Calculated properties

## BaInPt2 (R-3m, #166)
DFT-r2SCAN results
a-axis length: 4.657 Å
cell parameter along the c axis: 16.55 Å
ρ: 10.29 g/cm3
nearest-neighbor distance averaged over all atoms: 2.851 Å

## Ge2PtZr (P4/nmm, #129)
DFT-r2SCAN results
ρ: 10.30 g/cm3
nearest-neighbor distance averaged over all atoms: 2.697 Å
a-axis length: 3.882 Å
cell parameter along the c axis: 9.231 Å
mean distance d_avg of the 4 nearest atoms from the Pt site: 2.605 Å

## Au6TaNbS8 (P-4m2)
DFT-HSE06 results
calculated band gap: 1.41 eV

## NaRhSSe (R3m)
PET-OMAD-S (machine-learned potential) results
bulk modulus B0: 47 GPa

## Y2SeH4 (R-3m)
DFT-HSE06 results
bulk modulus B0: 86 GPa

## Li10N3Br (P-6m2), +2% biaxial strain in the (0001) plane, other dimensions held
DFT-PBEsol results
E_strain: 3.065 meV per atom
average in-plane stress (σxx + σyy)/2 (tensile > 0): 2.236 GPa

## TiIrCo2 (P4/mmm)
DFT-PBEsol results
bulk modulus B0: 268 GPa

## beta-Sn (I41/amd), -1% biaxial strain in the (110) plane
PET-OMAD-S (machine-learned potential) results
remark: without LO-TO splitting
highest phonon wavenumber at q = 0 (without LO–TO splitting): 132 1/cm
experimental value: unstrained Sn (beta-Sn, body-centred tetragonal, I41/amd): highest zone-centre phonon 125.1 cm⁻¹ (300 K, Raman scattering)

## tetragonal zircon bismuth vanadate, +3% uniaxial strain along [001]
DFT-PBEsol results
atomic volume: 14.4 Å^3/atom
experimental value: unstrained BiVO4 (I41/amd): volume 14.63 Å³/atom (diffraction)

## CuNb7 (P4/mmm, #123)
GFN1-xTB (tight binding) results
atomic volume: 18.4 Å^3/atom

## Cs2F6Pb (P-3m1, #164)
r²SCAN+rVV10 results
calculated direct band gap: 4.579 eV

## CoH6La (R-3m, #166)
MS2 results
atomic volume: 8.3 Å^3/atom

## Rb4MgP2 (R-3m)
DFT-PBEsol results
hole effective mass (harmonic mean over directions): 2.114 m₀
shear modulus (VRH average): 6.76 GPa
VRH Young's modulus: 17.61 GPa
elastic constant C11: 25.89 GPa
elastic constant C12: 9.76 GPa

## chalcopyrite copper aluminum disulfide (I-42d, #122), at 4 GPa
M08-SO results
calculated direct band gap: 5.355 eV
experimental value: CuAlS2 (I-42d) at ambient pressure: band gap 3.49 eV (300 K, optical)

## AlAuNi2 (P4/mmm, #123)
DFT-HSE06 results
bulk modulus B0: 183 GPa

## LaRuIrGa2 (I-4m2)
DFT-PBEsol results
remark: without LO-TO splitting
highest phonon wavenumber at q = 0 (without LO–TO splitting): 265 1/cm